{"formula": "ThSiO4", "sg": "I41/amd", "xc": "hybrid DFT (HSE06)", "computed band gap [eV]": 6.99}
{"formula": "tetragonal Sm5Mg4N7S4", "sg": "P4/mmm", "xc": "r2SCAN+rVV10", "remark": "4f levels left out", "computed band gap [eV]": 0.23}
{"formula": "Pt5SbTe4", "sg": "R3m", "xc": "DFT (r2SCAN)", "computed band gap [eV]": 0.00}
{"formula": "Cs2Sn2Se2S3", "sg": "R3", "xc": "hybrid DFT (HSE06)", "computed band gap [eV]": 2.45}
{"formula": "monoclinic CeNb6Ru3", "sg": "C2/m", "xc": "DFT (r2SCAN)", "computed band gap [eV]": 0.00}
{"formula": "monoclinic Bi2Hf5S13", "sg": "C2/m", "xc": "hybrid DFT (HSE06)", "computed band gap [eV]": 1.97}
{"formula": "orthorhombic BiXeBr3", "sg": "Cmc21", "xc": "hybrid DFT (HSE06)", "computed band gap [eV]": 2.50}
{"formula": "Cs3NaCl2", "sg": "P-3m1", "xc": "hybrid DFT (HSE06)", "computed band gap [eV]": 0.00}
{"formula": "monoclinic KCaBO3", "sg": "C2/c", "xc": "hybrid DFT (HSE06)", "computed band gap [eV]": 5.24}
{"formula": "orthorhombic YAuTe2", "sg": "Pmn21", "xc": "hybrid DFT (HSE06)", "computed band gap [eV]": 0.90}
{"formula": "cubic hafnium oxide", "sg": "P-43m", "observed": "HfO2 (monoclinic, P21/c): band gap 5.8 eV", "xc": "hybrid DFT (HSE06)", "computed band gap [eV]": 6.04}
{"formula": "α-alumina", "sg": "R-3c", "observed": "band gap 9.0 eV (sapphire, 300 K)", "xc": "hybrid DFT (HSE06)", "computed band gap [eV]": 8.10}
{"formula": "tetragonal manganese(III) fluoride", "sg": "I41/a", "xc": "r2SCAN+U", "computed band gap [eV]": 0.91}
{"formula": "orthorhombic magnesium tetraborate", "sg": "Pmn21", "xc": "DD-r2SCANH", "computed band gap [eV]": 9.28}
{"formula": "rhombohedral thallium cadmium fluoride", "sg": "R3m", "xc": "hybrid DFT (HSE06)", "computed band gap [eV]": 5.28}
{"formula": "orthorhombic RbAuS2", "sg": "Pmmm", "xc": "hybrid DFT (HSE06)", "computed band gap [eV]": 1.39}
{"formula": "CsNaAg4Te3", "sg": "P4/mmm", "xc": "hybrid DFT (HSE06)", "computed band gap [eV]": 1.15}
{"formula": "cubic Co3PtH", "sg": "Pm-3m", "xc": "DFT (PBEsol)", "computed band gap [eV]": 0.00}
{"formula": "tetragonal KAu4Sn2", "sg": "I-4c2", "xc": "DFT (r2SCAN)", "computed band gap [eV]": 0.00}
{"formula": "monoclinic lithium metasilicate", "sg": "Cc", "xc": "hybrid DFT (HSE06)", "computed band gap [eV]": 7.15}
{"formula": "Cs2RbTaS4", "sg": "Pnma", "xc": "hybrid DFT (HSE06)", "computed band gap [eV]": 3.98}
{"formula": "SbF3", "sg": "R-3", "observed": "SbF3 (Ama2): optical gap 4.3 eV (UV-vis-NIR absorption edge)", "xc": "r2SCAN+D4", "computed band gap [eV]": 5.35}
{"formula": "tetragonal LiRaSeF", "sg": "P4/nmm", "xc": "hybrid DFT (HSE06)", "computed band gap [eV]": 4.12}
{"formula": "orthorhombic BeWN2", "sg": "Pnnm", "xc": "r2SCANh", "computed band gap [eV]": 1.90}